First-principles data

At the HSE level, cubic CsPbF3 (Pm-3m) shows a volume of 23.1 Å³/atom. In the lab, CsPbF3 (Pm-3m) shows a volume of 21.77 Å³/atom (diffraction). At the r²SCAN+rVV10 level, monoclinic MoVKO6 (Cm, #8) shows a bulk modulus of 56 GPa. At the r²SCAN+U level, BaV2(P2O7)2 (P-1) shows a volume of 13.6 Å³/atom. As measured, BaV2(P2O7)2 (C2/c) has a volume of 12.52 Å³/atom (diffraction). At the HSEsol level, trigonal Cd2ICl3 (P-3m1, #164) shows a magnetic moment of 0.00 μB/atom. At the r²SCAN level, orthorhombic TiGdO3 shows a theoretical band gap of 0.07 eV. At the r²SCAN level, Th2InGa2 (P4/mbm) shows a magnetic moment of 0.00 μB/atom. At the r²SCAN level, tetragonal NiY2O4 (I4/mmm, #139) shows a magnetic moment of 0.00 μB/atom. At the r²SCAN level, orthorhombic Be2PbGe2O7 (Pmn21, #31) shows a magnetic moment of 0.00 μB/atom. At the r²SCAN level, hexagonal Mn3SeS2 (P-62m, #189) shows a formation energy of -1.03 eV/atom. At the r²SCAN+U level, a neutral vacant H site in tetragonal Mn5H2F8 (I41md, #109) (μ_H at the H-rich limit) shows a formation energy of 1.16 eV. At the r²SCAN+rVV10 level, Cs3Fe4F12 (Cm) shows a largest atomic moment of 3.75 μB, a magnetisation of 0.34 T and a lead of parallel spins over the best other order of -25.9 meV per magnetic atom. According to GGA-PBE, AlOF (Pnma) has a formation energy of -3.16 eV/atom. According to r²SCAN, Rb2Pt3Te4 (Fmmm) has a magnetic moment of 0.00 μB/atom. According to GGA-PBE, cubic Be4RhNi3 (Im-3m, #229) has a magnetic moment of 0.00 μB/atom. According to HSE, tetragonal VCuBaSe4 (I-4, #82) has a theoretical band gap of 1.74 eV. At the HSE level, triclinic KFe3O6·2H2O (P1, #1) shows a band gap by HSE06 of 1.82 eV.